First-principles data

NaGdTiO4 (Pbcm)
functional: r²SCAN+U+rVV10
volume per atom: 13 Å³/atom

Tm2C2Te (C2/c)
functional: DFT-r2SCAN
volume per atom: 19 Å³/atom

tetragonal Cu3AsS4
functional: DFT-r2SCAN
volume per atom: 18 Å³/atom
experiment: Cu3AsS4 (Pmn21): volume 18.46 Å³/atom (diffraction)

Zr4Al2S (R-3m)
functional: DFT-r2SCAN
volume per atom: 21 Å³/atom

La3BiO7 (Cmcm)
functional: r²SCANh
volume per atom: 16 Å³/atom

MgInGaS4 (P4122)
functional: DFT-r2SCAN
volume per atom: 21 Å³/atom

Ca7PdF16 (R-3m)
functional: PBE0
volume per atom: 14 Å³/atom

Ag4BeGa3(SO4)8 (P1)
functional: r²SCANh
volume per atom: 12 Å³/atom

BaPbTi2O6 (I4mm)
functional: DFT-r2SCAN
volume per atom: 13 Å³/atom

Lu2ZnS4 (Pnma)
functional: DFT-r2SCAN
volume per atom: 23 Å³/atom

LaIr2Ge2 (P4/nmm)
functional: r²SCAN+rVV10
volume per atom: 19 Å³/atom

lithium borocarbide (P63/mmc)
functional: DFT-HSE06
volume per atom: 8 Å³/atom

Ge3Te4 (R-3m)
functional: r²SCAN+D4
volume per atom: 27 Å³/atom

CuGe2N3 (Cmc21)
functional: DFT-r2SCAN
volume per atom: 11 Å³/atom

HoAg16In15Se16S16 (C2)
functional: HSEsol
volume per atom: 26 Å³/atom

TlZrTe2 (P-3m1)
functional: r²SCAN+rVV10
volume per atom: 30 Å³/atom

Li8NbO6 (P-1)
functional: r²SCAN+rVV10
volume per atom: 9 Å³/atom

W7TeO24 (P1)
functional: DFT-r2SCAN
volume per atom: 13 Å³/atom

InSn3Te4 (P4/mmm)
functional: r²SCAN+rVV10
volume per atom: 31 Å³/atom

Cu2HgSnTe2S2 (P1)
functional: r²SCAN+rVV10
volume per atom: 25 Å³/atom

Ir3Zn (P63/mmc)
functional: DFT-r2SCAN
volume per atom: 14 Å³/atom

InAsSe (Pm)
functional: r²SCAN+rVV10
volume per atom: 30 Å³/atom

Ag16Zn8TiSi7Se32 (I-4)
functional: DFT-HSE06
volume per atom: 25 Å³/atom

Pb5Bi3 (I4/mcm)
functional: r²SCAN+rVV10
volume per atom: 31 Å³/atom

YMgIn (P-62m)
functional: DFT-r2SCAN
volume per atom: 25 Å³/atom

tetragonal strontium tungstate
functional: DFT-PBEsol
volume per atom: 14 Å³/atom

Cu2CdGeTeS3 (Cm)
functional: r²SCAN+rVV10
volume per atom: 21 Å³/atom

Pt2TiSi (P63/mmc)
functional: DFT-r2SCAN
volume per atom: 15 Å³/atom

Ga2GeTe (I-42d)
functional: DFT-HSE06
volume per atom: 27 Å³/atom

SnGe2As3 (P-3m1)
functional: r²SCAN+rVV10
volume per atom: 21 Å³/atom

Sc4AuS2 (Cmcm)
functional: DFT-r2SCAN
volume per atom: 20 Å³/atom

Fe4Co5Ge (C2/m)
functional: DFT-r2SCAN
volume per atom: 12 Å³/atom